CdF2 (space group R-3m) / r2SCAN+rVV10 / total magnetic moment per atom 0.00 μ_B/atom
RuLiGe (space group Cmcm) / r²SCAN / total magnetic moment per atom 0.00 μ_B/atom
ZnLuGe (space group P6_3/mmc) / r²SCAN / total magnetic moment per atom 0.00 μ_B/atom
K3As7 (space group R3m) / PBE / total magnetic moment per atom 0.00 μ_B/atom
TlAg5Te3 (space group P21/m) / PBE / total magnetic moment per atom 0.00 μ_B/atom
NiV3H8 (space group Pm-3m) / r²SCAN / total magnetic moment per atom 0.14 μ_B/atom
CrCl2 (space group I4/mmm) / PBE / total magnetic moment per atom 0.00 μ_B/atom
Co2VAl (space group Fm-3m) / PBE / total magnetic moment per atom 0.50 μ_B/atom [experimental value: saturation moment per atom = 0.4875 μB]
Ta6AlSn (space group Pm-3) / PBE / total magnetic moment per atom 0.00 μ_B/atom
AcB2Cl (space group I4/mmm) / r2SCAN+rVV10 / total magnetic moment per atom 0.00 μ_B/atom
Ag2BeSiS4 (space group I-4) / r2SCANh / total magnetic moment per atom 0.00 μ_B/atom
BaTbCuO2(BO3) (space group P4bm) / r²SCAN (remark: 4f moments left out) / total magnetic moment per atom 0.00 μ_B/atom
AlMg3Gd2 (space group R-3m) / r²SCAN / total magnetic moment per atom 0.00 μ_B/atom
NiNa2Cl6 (space group Fm-3m) / r2SCAN+rVV10 / total magnetic moment per atom 0.00 μ_B/atom
HgBaSe2 (space group Pnma) / r2SCAN+rVV10 / total magnetic moment per atom 0.00 μ_B/atom
IrRuNb2 (space group I4/mmm) / PBE / total magnetic moment per atom 0.00 μ_B/atom